[r2SCAN+D3(BJ)] monoclinic NbWS2Se2 (Pm, monoclinic): minimum distance from S to its nearest neighbors = 2.420 Å, distance from S to its farthest first-shell neighbor = 2.435 Å
[HSE12s] monoclinic Ag2ZnSiS2Te2 (C2, monoclinic): calculated band gap = 1.72 eV
[r²SCAN] Ruddlesden–Popper Sr3Ru2O7 (I4/mmm, tetragonal), shear strain of +3.6% between the [110] and [001] directions: net magnetization = 0.34 Bohr magnetons per atom
[r²SCAN] orthorhombic Zr2TiCo2Si3 (Cmc21, orthorhombic): ΔHf = -0.81 eV per atom
[HSE06] monoclinic Cu2GeS3 (Cc, monoclinic), (100) in-plane biaxial strain of -2%: calculated band gap = 1.57 eV [expt.: unstrained Cu2GeS3 (Cc): band gap 1.59 eV (exciton photoluminescence)]
[PBEsol] Mg4CuGa (I422), at 8 GPa: V/N = 16.8 Å^3/atom
[MS-B86bl] Hf5ZrO3 (R3): V/N = 15.4 Å^3/atom
[rVV10] orthorhombic CClN (Imm2, orthorhombic): V/N = 20.6 Å^3/atom [expt.: CClN (Pmmn): volume 21.63 Å³/atom (diffraction)]